Calculated properties

At the r2SCAN meta-GGA level, Ti4PbC3 in #194 shows a current spin polarisation (positive for majority spin) of 0.00 %, a minimum directional plasma frequency of 3.02 eV, a largest principal plasma frequency of 3.59 eV, a resistivity scaling figure of merit ρ0 × λ of 19.2 10⁻¹⁶ Ω m², a best-axis ρλ product of 17.0 10⁻¹⁶ Ω m² and a product of bulk resistivity and mean free path along the least favourable axis of 25.6 10⁻¹⁶ Ω m². At the r2SCAN+rVV10 level, a BrF5(110) slab in #36 (remark: perhaps lowered by a distortion) shows a specific surface energy of 0.12 J/m^2. At the r2SCANh level, LaMoO4 in C2/c shows a theoretical Eg^dir of 1.08 eV, a theoretical energy gap including spin-orbit interaction of 1.08 eV, a density of 6.05 g/cm^3 and a decomposition energy (negative if stable) of 11 meV atom⁻¹. According to Boltzmann equation in r2SCAN, Sr3Ta2O8 in #88 has a relative coherence contribution to the lattice thermal conductivity at 300 K (BTE, r2SCAN) of 30.03 % and a r2SCAN average phonon linewidth-to-frequency ratio at 300 K of 3.0 %. At the r2SCAN meta-GGA level, ThRh2In2 in Cmc21 shows a hyperbolic bandwidth of 0.00 eV, a CIELAB chroma of 4, a CIE 1976 lightness (L*) of 80, an a* of 0.00, a CIE b* of 4 and a smallest eigenvalue of the plasma frequency tensor of 2.53 eV. At the r2SCAN meta-GGA level, Ca3InN3 in #176 shows a shear modulus of 52 GPa and a modulus of elasticity of 129 GPa. According to r2SCAN+rVV10, a SiSe2(112) slab in #122 has a specific surface energy of 0.72 J/m^2. According to r2SCAN meta-GGA, LaPd3S4 in #223 has an enthalpy of formation of -1.12 eV atom⁻¹. At the HSE06 hybrid DFT level, ScAsS in #62 shows a theoretical energy band gap of 0.00 eV. At the HSE06 hybrid DFT level, TeO3 in #167 shows an ε_inf of 4.13, a lowest Γ-point optical vibrational wavenumber of 237 cm⁻¹ and a maximum phonon frequency ω_max at Γ (with NAC) of 918 cm⁻¹. At the r2SCAN+rVV10 level, Li3AgS2 in #72 shows a lattice thermal conductivity along the a axis at 300 K from the Boltzmann transport equation with r2SCAN of 2.60 W/(m·K), a lattice thermal conductivity along the b axis at 300 K (BTE, r2SCAN) of 2.17 W/(m·K), a c-axis phonon thermal conductivity κph at T = 300 K (Boltzmann transport equation, r²SCAN meta-GGA) of 3.51 W/(m·K), a phonon mean free path at 50% cumulative lattice thermal conductivity at 300 K (BTE, r2SCAN) of 21.0 nm, a mean κ_lat at 300 K with no phonon–isotope scattering (r2SCAN phonon BTE) of 2.80 W/(m·K) and a 4-phonon to total scattering rate ratio for heat-carrying modes (phonon BTE, r2SCAN, 300 K) of 19.3 %. At the Meep, on r2SCAN level, PaSc3Ru3 in #148 shows a polarization extinction ratio (PER) of the wire grid at 365 nm of 36.4 dB and an optical transmission through the wire-grid polarizer (WGP) at 365 nm of 65 %. According to r2SCAN meta-GGA, GaNbO4 in C2/m has a lattice thermal conductivity along the a axis at 300 K from the Boltzmann transport equation with r2SCAN of 7.40 W/(m·K), a lattice thermal conductivity along the b axis at 300 K (BTE, r2SCAN) of 11.15 W/(m·K), a c-axis phonon thermal conductivity κph at T = 300 K (Boltzmann transport equation, r²SCAN meta-GGA) of 7.91 W/(m·K), a phonon mean free path at 50% cumulative lattice thermal conductivity at 300 K (BTE, r2SCAN) of 46.2 nm, a mean κ_lat at 300 K with no phonon–isotope scattering (r2SCAN phonon BTE) of 8.84 W/(m·K) and a 4-phonon to total scattering rate ratio for heat-carrying modes (phonon BTE, r2SCAN, 300 K) of 5.7 %. At the r2SCAN meta-GGA level, Y3AlO6 in #58 shows an enthalpy of formation of -3.63 eV atom⁻¹. At the r2SCAN meta-GGA level, Bi3Se4 in #166 shows a V/N of 30.2 Å^3/atom. When it is measured, the volume is 29.67 Å³/atom (diffraction). According to r2SCAN+rVV10, InSb has an enthalpy of formation of -0.20 eV atom⁻¹. In the lab, it shows a formation enthalpy of -30.5 kJ/mol. According to strained cells' stresses (r2SCAN+rVV10), GeSi2Se6 in #15 has a P-wave modulus M as provided to AMSET of 51 GPa. According to r2SCAN+rVV10, a Co3PtTe8(20-1) slab in #12 (spin polarisation off) has a specific surface energy of 0.33 J/m^2. According to G₀W₀@r2SCAN, before the exciton, perite PbBiO2Cl has a theoretical fundamental gap from G0W0 without electron–hole interaction of 3.49 eV. According to r2SCAN meta-GGA, a Ni3Sn4(11-1) slab in #12 (spin polarisation off) has a specific surface energy of 1.07 J/m^2. According to r2SCANh, Li2Ti4O9 in P-3c1 has a theoretical energy band gap of 4.36 eV. According to r2SCAN with independent particles and HSE06's gap, MgHfN2 in #141 has a difference in optical absorption threshold between polarizations of 0.16 eV, a high-frequency dielectric constant ε∞ in the independent-particle approximation of 6.87, a photovoltaic efficiency limit for an absorber thickness of 500 nm of 3.2 % and an abs. coeff. (589 nm) of 0.01 per μm. According to r2SCAN meta-GGA, Sr3Si4 in #71 has an enthalpy of formation of -0.48 eV atom⁻¹. According to r2SCAN meta-GGA, CuCo4GaSe8 in F-43m has a density of 6.50 g/cm^3, a decomposition energy (negative if stable) of 9 meV atom⁻¹ and an atomization energy per atom of 3.69 eV atom⁻¹.